## C (Fd-3m)
AM05 results
theoretical VBM–CBM gap: 3.98 eV
observed: band gap = 5.5 eV (diamond, bulk)

## CuSnO3 (R32)
SevenNet-l3i5 (machine-learned potential) results
remark: doubtful: the cell is unstable against strain in DFT
c11: 206.6 GPa
c12: 163.2 GPa
c13: 113.1 GPa
c33: 212.2 GPa
c44: -6.85 GPa

## HfS3 (P2_1/m), biaxially strained by +4.5% in the (001) plane, cell otherwise fixed
GW (G0W0 from PBE) results
theoretical VBM–CBM gap: 2.18 eV
observed: unstrained HfS3 (ZrSe3 type, P21/m): optical gap = 2.8 eV (optical absorption)

## ordered Ge0.5Si0.5O2 (C222_1)
r2SCAN meta-GGA results
bulk modulus B_0: 19 GPa

## Sr2ZrTiO6 (I4/m)
GGA-PBEsol results
relative total energy (P4/mmm phase taken as zero): -32.32 meV per atom

## PbSiGe2 (Pmm2), -1.6% uniaxial strain along [100]
GGA-PBE results
V/N: 27.3 Å3/atom

## trigonal Se (P3_221), -0.8% biaxial strain parallel to (10-10)
PBEsol+D3(BJ) results
V/N: 22.2 Å3/atom
observed: unstrained Se (P3121): volume = 26.10 Å³/atom (diffraction)

## CsO (Immm), +2% uniaxial deformation along [001]
GGA-PBE results
direction-averaged hole mass m_h (harmonic mean): 2.028 m₀

## CoAg2Cu (P2/m), in the unit cell of CoNi2Cu
GGA-PBEsol results
avg. NN distance r_NN: 2.440 Å
mean distance between the silver site and the 12 closest atoms: 2.466 Å

## PdMoS4 (Imma)
PET-MAD-S 1.6 (machine-learned potential) results
enthalpy of formation: -0.44 eV atom⁻¹

## InVO4 (Cmmm)
MACE-MPA-0+D3(BJ) (machine-learned potential) results
V/N: 11.5 Å3/atom
observed: InVO4 (Cmcm): volume = 13.53 Å³/atom (diffraction)

## monoclinic Cr3Se4 (C2/m), +2% uniaxial deformation along [010]
MS2 results
magnetization M: 1.43 Bohr magnetons per atom

## Lu2GaScSe6 (P-6m2)
MACE-MPA-0 (machine-learned potential) results
remark: without LO-TO splitting
maximum zone-center phonon frequency (no LO-TO splitting): 269 cm-1

## Pb2MgS2Se (P-3m1), +3% biaxial strain parallel to (0001)
rev-vdW-DF2 results
remark: doubtful
lowest ω_opt(Γ) (< 0 if imaginary): -254.3 cm-1

## HfPt5 (F-43m), under 10 GPa
rSCAN results
theoretical VBM–CBM gap: 0.00 eV

## Nb3CS2 (P-3m1), under 12 GPa
PW91 results
density of states N(E) averaged over approximately E_F ± 0.4 eV: 0.650 states/eV per atom